Simulation summary

With MACE-MPA-0 (machine-learned potential), we obtain for In4P3As (Amm2) (+2% uniaxial strain along [001]) an energy relative to the unstrained cell of 1.537 meV/atom and a uniaxial stress, positive in tension of 0.923 GPa. Calculations on Al₂PAs (P3m1) (under uniaxial strain of +2% in the [0001] direction) with HSE06@PBE yield a computed band gap of 1.8 eV. Calculations on Si₅GeN₈ (Pm) (under uniaxial strain of -2.4% in the [010] direction) with DFT (LDA) (remark: doubtful) yield a hole mass (harmonic mean over directions) of 1.261 m_e. With WC, we obtain for FeCo2Si (Fm-3m) (+1% biaxial strain in the (001) plane) a magnetic moment of 1.3 μB/atom. Experimentally, unstrained FeCo2Si (L2_1, Fm-3m) has a saturation moment per atom of 1.5 μB (5 K, bulk, prepared at 1000 C). With DFT-r2SCAN, we obtain for Al₄PSb₃ (Pmm2) an electron effective mass of 0.26 m_e. Calculations on SrCu₂S₂ (I4/mmm) (in the BaCu₂S₂ lattice) with PET-OMat-S (machine-learned potential) yield a bulk modulus of 51 GPa. With DFT-PBE, we obtain for SbVAs₂Cl₂ (P6̄m2) (remark: doubtful) a density of states within about 0.2 eV of the Fermi level of 0.312 states/eV per atom and a spin polarisation near the Fermi level of 23.22 %. Calculations on CaRuO₂Se (P4/mmm) (P = 5 GPa) with PET-OMat-S (machine-learned potential) yield a volume of 16 Å³/atom. Calculations on Sc2InHf2N5 (R-3m) with MACE-MPA-0 (machine-learned potential) (remark: without LO-TO splitting) yield a highest zone-center phonon of 595 cm-1. With SCAN, we obtain for V₄GaTe₈ (F4̄3m) a density of states within about 0.4 eV of the Fermi level of 0.408 states/eV per atom, a spin polarisation near the Fermi level of 87.71 % and a largest spin moment on one atom of 2.053 μB. With DFT-HSE06, we obtain for BaGeF₆ (barium hexafluorogermanate) (R3̄m) (+2.4% biaxial strain parallel to (0001), zero out-of-plane strain) a computed band gap of 7.8 eV. Calculations on InAlSb₂ (P4̄m2) (-2.25% biaxial strain parallel to (001), zero out-of-plane strain) with HSE06@PBE yield a computed smallest direct gap of 1.161 eV. Calculations on B27 titanium monosilicide (P = 2 GPa) with DFT-PBE yield a density of states within about 0.2 eV of the Fermi level of 0.307 states/eV per atom. Calculations on Ti5S8 (C2/m) (-1.2% biaxial strain in the (001) plane) with DFT-r2SCAN yield a density of states within about 0.4 eV of the Fermi level of 0.515 states/eV per atom, an energy relative to the unstrained cell of 3.109 meV/atom and a mean in-plane stress, positive in tension of -2.048 GPa. Calculations on bronze-phase titanium dioxide (under uniaxial strain of +1% in the [010] direction) with DFT-PBE (remark: doubtful) yield an electron effective mass of 2.14 m_e. Experimentally, unstrained TiO2 (anatase, I41/amd) has an electron mass of 1 m_e (single crystal). Calculations on ZrTiGe₂ (Amm2) with DFT (LDA) yield a computed band gap of 0.0 eV. Calculations on SrAgAs (P6₃/mmc) (under uniaxial strain of -1.2% in the [11̄00] direction) with DFT (LDA) yield a lattice constant a of 4.404 Å, a lattice constant c of 8.197 Å, a density of 6.469 g/cm³, a mean distance to the nearest neighbour of 2.781 Å, a shortest distance from As to its first shell of neighbours of 2.547 Å and a longest distance from As to its first shell of neighbours of 2.557 Å. Measurements on unstrained SrAgAs (P63/mmc) find a = 4.529 Å (X-ray diffraction). With SevenNet-0 (machine-learned potential), we obtain for Sr2FeTaO6 (P4/mmm) a lowest optical phonon at the zone centre (negative if imaginary) of 66.66 cm⁻¹. Calculations on HfTi₂NiSi₄ (Pm) with PET-OMat-S (machine-learned potential) yield a shear modulus (Hill average) of 47.79 GPa and a Young's modulus (Hill average) of 126.1 GPa. Calculations on Ca4P2O (I4/mmm) (on the lattice of Ca4As2O) with DFT-r2SCAN yield a shear modulus (Hill average) of 43.98 GPa, a Young's modulus (Hill average) of 104.3 GPa, an elastic constant C11 of 131.3 GPa, an elastic constant C12 of 15.68 GPa and an elastic constant C13 of 24.74 GPa. Calculations on PbSiC₂ (P3m1) with HSE06@PBE yield a computed band gap of 1.4 eV. Calculations on TiWNbC2 (R3m) with DFT-PBEsol yield a density of states within about 0.2 eV of the Fermi level of 0.375 states/eV per atom. Calculations on Cd4Mn2S3Se3 (P3m1) (on the lattice of Cd4Zn2S3Se3) with PBEsol+U yield a hole mass (harmonic mean over directions) of 0.328 m_e and a largest spin moment on one atom of 4.559 μB. With DFT-PBEsol, we obtain for wurtzite GaN (P63mc) (on the lattice of AlN) an elastic constant C33 of 458.4 GPa, an elastic constant C44 of 92.93 GPa, a Poisson's ratio (Hill average) of 0.323, a longitudinal speed of sound in a polycrystal of 7.841 km/s, a transverse speed of sound in a polycrystal of 4.012 km/s and an elastic Debye temperature of 611.8 K. When unstrained GaN (P63mc) is measured, the Poisson's ratio is 0.255 (isotropic average of measured elastic constants), the longitudinal speed of sound is 7.8 km/s (from the single-crystal elastic constants), the transverse speed of sound is 4.44 km/s (from the single-crystal elastic constants) and the Debye temperature is 600 K (298 K). When unstrained GaN (wurtzite, P63mc) is measured, the C33 is 398 GPa (single crystal, bulk) and the C44 is 105 GPa (single crystal, bulk).